DFT results

Calculations on Ru2Ni (C2/m) with DFT-PBE (remark: doubtful: it includes the strain energy of another functional's geometry) yield an energy of formation of 0.1 eV per atom.

Calculations on SrSi₆N₈ (Imm2) with PBE0@PBE yield a theoretical band gap of 5.2 eV. Experimentally, it has a band gap of 3.6 eV (powder, diffuse reflectance edge).

With DFT-PBE, we obtain for CsRbPtCl₆ (cesium rubidium platinum chloride) (F4̄3m) a theoretical band gap of 1.9 eV.

With DFT-PBEsol, we obtain for spinel VMg₂O₄ (nonmagnetic calculation) (remark: doubtful: the average over energy may be far from the value at the Fermi level itself, and can even change the other way) a density of states within about 0.4 eV of the Fermi level of 0.736 states/eV per atom.

With HSE06@PBE, we obtain for YAlO₃ (yttrium aluminum oxide) (R3̄c) (+0.5% (0001) biaxial strain) a theoretical smallest direct gap of 7.053 eV.

Calculations on intermetallic GaAl₂ (P3̄m1) (uniaxial [0001] strain of +1.5%) with PET-OMAD-S (machine-learned potential) yield a volume of 17 Å³ per atom.

With DFT-PBE, we obtain for ordered KTa₀.₅Nb₀.₅O₃ (P4mm) (-2% (001) biaxial strain) a lattice constant a of 3.931 Å, a lattice constant c of 8.579 Å, a density of 5.612 g/cm³, a mean distance to the nearest neighbour of 2.087 Å, a shortest distance from Nb to its first shell of neighbours of 1.838 Å and a longest distance from Nb to its first shell of neighbours of 2.451 Å.

Calculations on Pb2ZrHfO6 (Pmm2) (+2% biaxial strain in the (001) plane) with DFT (r2SCAN) yield a volume of 15 Å³ per atom.

With LAK, we obtain for TaTiSiGe (Pmmm) (remark: doubtful: it includes the strain energy of another functional's geometry) an energy of formation of -0.2 eV per atom.

With DFT (r2SCAN), we obtain for ordered Si₀.₅Ge₀.₅ (P6₃/mmc) (remark: doubtful) a density of states within about 0.2 eV of the Fermi level of 0.320 states/eV per atom.

With vdW-DF-cx, we obtain for WO₃ (tungsten oxide) (Cmcm) (remark: doubtful) a hole mass (harmonic mean over directions) of 1.574 m_e.

Calculations on Ga₃PO₇ (R3m) (+2% (0001) biaxial strain) with HSE06@PBE yield a theoretical band gap of 4.6 eV.

With SevenNet-l3i5 (machine-learned potential), we obtain for SnHfSrBaO₆ (P4/n) a highest zone-centre vibration of the computed cell of 777.2 cm⁻¹ and an energy relative to the I-4 order of -1.759 meV/atom.

With PET-OMat-S (machine-learned potential), we obtain for Pb2Ge2Se3Te3 (Cm) (+4.5% uniaxial strain along [010]) a volume of 29 Å³ per atom.

Calculations on InGa₂P₃ (indium gallium phosphide) (P3m1) (under 8 GPa pressure) with DFT-PBE yield a lattice constant a of 3.871 Å, a lattice constant c of 9.549 Å, a density of 4.653 g/cm³, a mean distance to the nearest neighbour of 2.340 Å and a mean distance from the Ga site to its 4 nearest neighbours of 2.340 Å.

Calculations on NaMgSb (P4/nmm) with AM05 yield a shear modulus (Hill average) of 16.07 GPa, a Young's modulus (Hill average) of 40.42 GPa, an elastic constant C11 of 63.70 GPa, an elastic constant C12 of 6.22 GPa and an elastic constant C13 of 14.90 GPa.

Calculations on Ca₂HfSnO₆ (calcium hafnium tin oxide) (Amm2) with DFT-PBEsol yield a volume of 13 Å³ per atom.

Calculations on a sheet of CaH4ZnO4 with rev-vdW-DF2 yield a theoretical band gap of 3.4 eV.

With DFT-PBEsol, we obtain for intermetallic Pt₂AgZn (Pmmm) (-2% (100) biaxial strain) (remark: without LO-TO splitting) a top optical phonon of 213 cm⁻¹.

Calculations on Y₂In₃N₅ (yttrium indium nitride) (R3̄m) with MACE-MPA-0 (machine-learned potential) yield an elastic constant C44 of 64.76 GPa, a Poisson's ratio (Hill average) of 0.273, a longitudinal speed of sound in a polycrystal of 5.817 km/s, a transverse speed of sound in a polycrystal of 3.248 km/s and an elastic Debye temperature of 449.2 K.

With vdW-DF-cx, we obtain for a nanosheet of HfZrTiSe₆ (hafnium zirconium titanium selenide) (both in-plane lattice constants changed by +1.2%) an electron affinity of 5.4 eV.

Calculations on InAl₂N₃ (indium aluminum nitride) (Cc) with revPBE yield a mean electron mass of 0.24 electron masses.

Calculations on CaZrSi₂ (calcium zirconium silicide) (Amm2) (-1% (001) biaxial strain) with PET-OMat-S (machine-learned potential) yield an energy relative to the unstrained cell of 2.571 meV/atom and a mean in-plane stress, positive in tension of -2.082 GPa.

Calculations on CsO (cesium oxide) (Immm) (under 1 GPa pressure) with PET-MAD-S 1.6 (machine-learned potential) yield a lowest optical phonon at the zone centre (negative if imaginary) of 73.83 cm⁻¹.

With EAM (force field), we obtain for intermetallic Al₂Cu (I4/mmm) (under 9 GPa pressure) (remark: without LO-TO splitting) a top optical phonon of 356 cm⁻¹.

Calculations on PbSiC₂ (R3m) with DFT-PBEsol yield a density of 7.710 g/cm³, a mean distance to the nearest neighbour of 1.970 Å, a lattice constant a of 3.388 Å, a lattice constant c of 16.86 Å and a mean distance from the Pb site to its 4 nearest neighbours of 2.203 Å.

Calculations on NaBr (sodium bromide) (Pm3̄m) (fixed NaCl cell) with PW91 yield a hole mass (harmonic mean over directions) of 0.796 m_e.

Calculations on TiHfLaLiO₆ (F4̄3m) with PET-MAD-S 1.6 (machine-learned potential) yield a volume of 13 Å³ per atom.

With DFT (r2SCAN), we obtain for In₃PSb₂ (I4/mmm) an energy of formation of 0.0 eV per atom.

With PBE+D3(BJ), we obtain for ordered InSe₀.₅S₀.₅ (Pm) (+1.2% (001) biaxial strain) a volume of 28 Å³ per atom.

With PET-OMAD-S+D3(BJ) (machine-learned potential), we obtain for BaAg₂S₂ (barium silver sulfide) (P3̄m1) a bulk modulus of 67 GPa.

Calculations on Li₈SnO₆ (lithium tin oxide) (R3̄) with HSE06@PBE yield a theoretical band gap of 5.8 eV.